BaTiSi3O9 [P-6c2] / PBE+D3 / elastic constant C33: 209 GPa / elastic constant C44: 54.7 GPa / elastic constant C66: 58.5 GPa
CeB4 [P4/mbm] / r²SCANh / lattice constant a: 7.228 Å / lattice constant c: 4.115 Å; vs experimental value: a = 7.205, c = 4.09 Å (UB4 type, X-ray diffraction)
pyrochlore ytterbium dititanate / r2SCAN / isotropic Young's modulus: 281 GPa / isotropic Poisson's ratio: 0.278 / elastic constant C11: 373 GPa / elastic constant C12: 129 GPa / elastic constant C13: 129 GPa / elastic constant C33: 373 GPa
lawrencite (iron dichloride) / HSE06 (remark: of the electrons alone, at long wavelengths) / refractive index: 1.71 / birefringence: 0.256; vs experimental value: refractive index 1.567 (at 589 nm, 298 K)
w-aluminium nitride, cell and ions relaxed in r2SCAN+rVV10 / r2SCAN (remark: of the electrons alone, at long wavelengths) / refractive index: 2.05 / birefringence: 0.0467; vs experimental value: refractive index 2.2 (wurtzite, 300 K)
cubic SrTiO3 [Pm-3m] / r²SCANh / calculated band gap: 3.11 eV; vs experimental value: band gap 3.25 eV (perovskite, indirect)
Mg3Al2Si3O12 [Ia-3d] / revPBE / highest phonon at Γ with LO-TO splitting: 1005 cm⁻¹
GdPdBi [F-43m] / AM05 / lattice constant a: 6.668 Å; vs experimental value: a = 6.691 Å (300 K, powder X-ray diffraction)
type-a potassium trifluorocuprate(II) / PBE / highest phonon at Γ with LO-TO splitting: 476 cm⁻¹
Ba2YInSe5 [Cmc21] / HSEsol / volume: 29.1 Å³/atom; vs experimental value: volume 29.37 Å³/atom (153 K, diffraction)
Mn2Al3Si3O11(OH)3 [P21/m] / r²SCAN+rVV10 / isotropic shear modulus: 85.5 GPa / isotropic Young's modulus: 215 GPa / isotropic Poisson's ratio: 0.260 / elastic constant C11: 240 GPa / elastic constant C12: 98.1 GPa / elastic constant C13: 89.5 GPa
AlI3 [P21/c] / HSE06 / formation energy: -0.79 eV/atom; vs experimental value: formation enthalpy -75.2 kcal/mol (298 K)
L12 LuPt3 [Pm-3m] / r²SCAN+rVV10 / volume: 16.4 Å³/atom; vs experimental value: volume 16.33 Å³/atom (diffraction)
OsSb2 [Pnnm] / PBE / lattice constant a: 6.017 Å / lattice constant b: 6.763 Å / lattice constant c: 3.256 Å; vs experimental value: a = 5.938, b = 6.696, c = 3.204 Å (298 K, diffraction, on the paper's own axes)
TiBr2 (titanium(II) bromide) [P-3m1] / LAK (remark: in its own antiferromagnetic order) / net magnetic moment: 0.00 μB/atom
Bi6Cu3S10I [Pnma], single point on the r2SCAN geometry / mTASK / calculated band gap: 1.20 eV
SrBi2Nb2O9 [Cmc21] / PET-OMat, harmonic, on a structure that the potential relaxed and DFT didn't (remark: without LO-TO splitting) / highest zone-center phonon frequency: 841 cm-1
In4Se3 [Pnnm] / HSEsol / lattice constant a: 12.284 Å / lattice constant b: 15.239 Å / lattice constant c: 4.075 Å; vs experimental value: a = 12.308 Å (single crystal, single-crystal X-ray diffraction, on the paper's own axes)
Na2ZnGe2Se6 [I4/mcm] / HSE06 / calculated least direct gap: 2.58 eV
full-Heusler Mn2VGa / optB88-vdW / net magnetic moment: 0.49 μB/atom; vs experimental value: saturation moment per atom 0.47 μB (L21, at 4.2 or 5 K)
cotunnite-type PbBr2 [Pnma] / optB86b-vdW / volume: 30.4 Å³/atom; vs experimental value: volume 30.32 Å³/atom (diffraction)
Tl2Hg3S4 [C2/c] / revPBE+D3 / lattice constant a: 11.432 Å / lattice constant b: 6.773 Å / lattice constant c: 12.917 Å / cell angle β: 114.98 degrees
Ba2GaSe4 [P21/c] / optB86b-vdW / volume: 30.3 Å³/atom
halite (common salt) / r²SCAN+D4 / calculated band gap: 6.01 eV; vs experimental value: band gap 8.97 eV
BaZnF4 (barium zinc fluoride) [Cmc21] / r2SCAN / electronic permittivity: 2.40
spinel tritin tetranitride, single point on the r2SCAN geometry / QSGW / calculated least direct gap: 2.09 eV; vs experimental value: band gap 1.6 eV (powder, soft X-ray absorption and emission spectroscopy)
Co2B [I4/mcm] / vdW-DF3-opt2 / lattice constant a: 4.924 Å / lattice constant c: 4.230 Å; vs experimental value: a = 5.014, c = 4.219 Å (Guinier powder XRD)
LuNi2B2C (lutetium nickel borocarbide) [I4/mmm] / B3LYP / isotropic shear modulus: 68.9 GPa / isotropic Young's modulus: 184 GPa / isotropic Poisson's ratio: 0.332 / elastic constant C11: 271 GPa / elastic constant C12: 136 GPa / elastic constant C13: 142 GPa; vs experimental value: C11 293.9 GPa (77 K, ultrasonic phase method), C12 163.4 GPa (77 K, ultrasonic phase method)
SiP2O7 (silicon diphosphate) [Pa-3] / SCAN / formation energy: -2.50 eV/atom
IrAs3 [Im-3] / LDA / isotropic shear modulus: 93.4 GPa / isotropic Young's modulus: 232 GPa / isotropic Poisson's ratio: 0.243 / elastic constant C11: 288 GPa / elastic constant C12: 82.3 GPa / elastic constant C13: 82.3 GPa
α-disodium tetraborate [P-1] / rVV10 / lattice constant a: 6.554 Å / lattice constant b: 8.619 Å / lattice constant c: 10.497 Å / cell angle α: 93.37 degrees / cell angle β: 94.86 degrees / cell angle γ: 90.61 degrees
LBO (LBO), single point on the r2SCAN geometry / G0W0 from r²SCAN / calculated band gap: 10.01 eV; vs experimental value: optical gap 8.0 eV (single crystal, absorption edge at 155 nm)